Computed values

[r2SCAN] Cd7Sn in P4/mmm, No. 123, +1.5% shear strain between [001] and [100]: mean NN distance = 3.114 Å, minimum first-shell distance around Sn = 3.161 Å, maximum distance from Sn to its first-shell neighbors = 3.268 Å
[MS2] Ir2Ni2GeSi3 in Pm: N(E) within ~0.2 eV of E_F = 0.222 states/eV per atom
[LAK] PbGe4Se2Te3 in Cm, No. 8 (remark: doubtful: it includes the strain energy of another functional's geometry): ΔH_f = 0.00 eV per atom
[AM05] In3Al2As5 in I-4m2: calculated band-gap energy = 0.40 eV
[EAM (force field)] hexagonal close-packed Ti (remark: without LO-TO splitting): highest phonon wavenumber at q = 0 (without LO–TO splitting) = 289 1/cm
[optB88-vdW] rock-salt TiN in Fm-3m: atomic volume = 9.6 Å3/atom; vs lab value: volume = 9.49 Å³/atom (diffraction)
[PBEsol] HfSnO4 in P2_1/c, No. 14, +3% uniaxial strain along [001]: maximum distance from Hf to its first-shell neighbors = 2.085 Å, mean ε_trans = -1.064 %
[PBEsol+D3(BJ)] KLiSnN2 in P-4m2, No. 115 (remark: without LO-TO splitting): highest phonon wavenumber at q = 0 (without LO–TO splitting) = 578 1/cm